DFT results

HSE06@PBE run on rubidium fluorosulfite (RbSO2F) (#11), -1% equibiaxial strain in (001) finished: theoretical minimum direct band gap = 5.719 eV
GLLB-SC run on Cd2Ga2O5 (#164), P = 4 GPa finished: theoretical minimum direct band gap = 2.252 eV
GW (G0W0 from PBE) run on ScInN2 (#156) finished: theoretical minimum direct band gap = 1.978 eV
HSE06@PBE run on GaAlO3 (#8), +2% equibiaxial strain in (001) finished: theoretical minimum direct band gap = 4.841 eV; vs measured: GaAlO3 (alloy, R-3c): band gap = 6.45 eV (film, XPS energy-loss onset)
SCAN run on Hf5SiN8 (#216) finished: theoretical minimum direct band gap = 1.520 eV
HSE06@PBE run on BAlAsSb (#160) finished: theoretical minimum direct band gap = 1.898 eV
B3PW91 run on alpha-cesium chloride, +0.75% equibiaxial strain in (111) finished: theoretical minimum direct band gap = 7.074 eV; vs measured: unstrained CsCl (Pm-3m): band gap = 8.3 eV
GGA-PBEsol run on TaVO5 (#10), +2% equibiaxial strain in (001) finished: theoretical minimum direct band gap = 1.353 eV